DFT results

| compound | symmetry | system | functional | remark | result | expt. |
|---|---|---|---|---|---|---|
| ordered Mg₀.₅Zn₀.₅Se | P3m1 | - | MS2 | - | volume 24.4 Å³/atom | - |
| TiTaCu₂ | Fm-3m | - | PET-MAD-S 1.6 (machine-learned potential) | - | volume 14.6 Å³/atom | - |
| wurtzite Si₀.₅Ge₀.₅ | P6₃mc | -0.8% biaxial strain in the (0001) plane | PBEsol | - | C13 32.17 GPa; C33 196.4 GPa; C44 45.11 GPa; strain energy 1.883 meV/atom; average of the two in-plane principal stresses (tension taken as positive) -1.697 GPa; Poisson's ratio (Hill) 0.226 | - |
| Ni3CdN | Pm-3m | +3% biaxial strain in the (001) plane | PBE | - | calculated bandgap 0.00 eV | - |
| Pt₇Sb | Fm-3m | - | PBEsol | - | 300 K electron mean free path 2.851 nm | - |
| Ag2CuRu | P3m1 | on the lattice of Ag2CuAl | rev-vdW-DF2 | doubtful | largest single-site spin moment (m_max) 0.605 μB | - |
| V3W | Fm-3m | - | PW91 | - | DOS within ~0.4 eV of EF 1.310 states/eV per atom; alloy formation energy referenced to the Im-3m phases of vanadium and tungsten -44.11 meV/atom | - |
| B1 barium sulphide | - | at 6 GPa | PBEsol | - | volume 28.8 Å³/atom | BaS (Fm-3m) at ambient pressure: volume 32.58 Å³/atom (diffraction) |
| L12 LuAl3 | Pm-3m | - | PBE | - | volume 18.3 Å³/atom | - |
| AlB₃P₄ | P-43m | - | PBEsol | - | bulk modulus K 136 GPa | - |
| Mg₃ScB₈ | P6/mmm | - | PBEsol | - | C44 92.90 GPa; highest Gamma-point phonon wavenumber of the calculated cell 806.8 cm⁻¹; enthalpy of mixing ΔH_mix from the P6/mmm end members MgB₂ and ScB₂ -10.17 meV/atom; Poisson's ratio (Hill) 0.161; longitudinal wave velocity of the polycrystalline aggregate 11.00 km/s; polycrystalline shear wave velocity 6.988 km/s | - |
| titania | Pnma | - | LAK | doubtful: it includes the strain energy of another functional's geometry | ΔEf -3.34 eV/atom | TiO2 (rutile, P42/mnm): formation enthalpy -912 kJ/mol (298 K) |
| LuAl₂ | Fd-3m | on the lattice of YAl2 | r²SCAN | - | λe-ph 0.379; 300 K electron mean free path 7.211 nm | - |
| MgBeSe₂ | P3m1 | - | PBE | - | effective mass of electrons 0.20 mₑ | - |
| YSc₂InN₄ | Cmmm | - | PBEsol | - | ΘD (elastic) 643.1 K | - |
| β-cristobalite SiO2 | I-42d | -3% biaxial strain in the (001) plane | PET-OMAD-S (machine-learned potential) | - | strain energy 3.315 meV/atom; average of the two in-plane principal stresses (tension taken as positive) -1.165 GPa | - |
| Al₃BN₄ | Cm | - | PBE | - | calculated bandgap 3.79 eV | - |
| breithauptite (nickel antimonide) | P6₃/mmc | at 20 GPa | r²SCAN | without LO-TO splitting | highest phonon wavenumber at q = 0 (without LO–TO splitting) 336 cm⁻¹ | - |
| LaAl₂Ge₂ | P-3m1 | - | RPBE | doubtful: it includes the strain energy of another functional's geometry | ΔEf -0.44 eV/atom | - |
| B₂NP | P-4m2 | -1.5% biaxial strain in the (001) plane | GFN1-xTB (tight binding) | - | directional harmonic mean hole mass ⟨1/mh*⟩⁻¹ 0.431 mₑ; strain energy 6.380 meV/atom; average of the two in-plane principal stresses (tension taken as positive) -7.966 GPa | - |
| B2 CoGa | Pm-3m | - | AM05 | - | DOS within ~0.2 eV of EF 0.593 states/eV per atom; Fermi-surface average of vF 2.800 10⁵ m/s; directionally averaged bare plasma frequency 4.288 eV; ρ0λ averaged over transport directions 13.51 10⁻¹⁶ Ω m² | - |
| wurtzite beryllium telluride | - | - | GW (G0W0@PBE) | - | calculated direct band gap 3.815 eV | BeTe (F-43m): smallest direct gap 4.1 eV (298 K) |
| merenskyite (palladium ditelluride) | - | -1.2% biaxial strain in the (0001) plane | PBEsol | - | lattice parameter a 3.991 Å; c lattice constant 5.148 Å; mass per unit volume 8.455 g/cm3; nearest-neighbor distance averaged over all atoms 2.688 Å; minimum first-shell coordination distance d_min of Te 2.688 Å; maximum distance from Te to its first-shell neighbors 2.688 Å | unstrained PdTe2 (CdI2 type, P-3m1): density 8.29 g/cm³ (polycrystal); unstrained PdTe2 (trigonal 1T (CdI2 type), P-3m1): a = 4.037 Å (single crystal, X-ray diffraction) |
| KMgBi | P4/nmm | - | PBEsol | - | volume 33.0 Å³/atom | - |